Computed values

Formula & Symmetry & Method & Atomic volume [Å^3/atom] & experimental value \\
\hline
tetragonal Pd2SrSi2 & I4/mmm & GGA-PBE & 18.8 & - \\
La3Si3Cl2 & C2/m & r2SCAN+rVV10 & 25.2 & - \\
hexagonal PrBr & P63/mmc & r2SCAN+rVV10 & 28.4 & - \\
trigonal Nb6BiS8 & P-3 & r2SCAN+rVV10 & 18.0 & - \\
orthorhombic Cr3Sc2O12 & Pbcn & r2SCAN meta-GGA & 16.2 & - \\
Li4RhH4 & I4/m & r2SCAN meta-GGA & 8.8 & volume = 9.18 Å³/atom (diffraction) \\
cubic AlNd3N & Pm-3m & r2SCAN+rVV10 & 24.7 & - \\
tetragonal Pt2PbSe3 & P41212 & r2SCAN meta-GGA & 27.0 & - \\
Rb3TeO4F & P-43m & r2SCAN meta-GGA & 22.8 & - \\
rhombohedral Ti3La4O12 & R-3 & r2SCAN meta-GGA & 12.3 & volume = 12.33 Å³/atom (diffraction) \\
tetragonal InReSc2 & P4/mmm & r2SCAN meta-GGA & 19.7 & - \\
Tl2(IO3)3 & P-1 & r2SCAN+rVV10 & 16.9 & - \\
monoclinic In2Pb3Se6 & C2/m & r2SCAN meta-GGA & 28.3 & - \\
tetragonal CdMg2 & I41/amd & r2SCAN meta-GGA & 21.4 & - \\
monoclinic AlGeF5 & P21 & r2SCAN meta-GGA & 12.6 & - \\
orthorhombic RhPrC2 & Amm2 & r2SCAN meta-GGA & 14.7 & - \\